DFT results

formula & space group & system & functional & remark & cell volume per atom [A^3/atom] & experiment \\
\hline
AlBN$_{2}$ & P3m1 & - & MACE-MPA-0 (machine-learned potential) & - & 8.3 & - \\
Cd3S2Se & P3m1 & - & PBE & - & 27.1 & - \\
PtV$_{3}$ & Pm$\bar{3}$n & - & PBE & - & 13.9 & volume 13.95 Å³/atom (diffraction) \\
bct Sn & I4/mmm & started as I4/mmm & GFN1-xTB (tight binding) & doubtful: it relaxed to a cell whose proportions differ from the given one's by over 8% & 19.8 & volume 29.51 Å³/atom (diffraction) \\
TiLu$_{2}$Ba & P$\bar{6}$m2 & - & PBEsol & - & 28.3 & - \\
InCdAlO$_{4}$ & R3m & - & r²SCAN & - & 12.2 & - \\
In$_{4}$CuAg & I422 & +3% uniaxial strain along [001] & PBEsol & - & 20.6 & - \\
Ru$_{2}$P & Fm$\bar{3}$m & - & optB86b-vdW & - & 14.1 & Ru2P (Pnma): volume 13.09 Å³/atom (diffraction) \\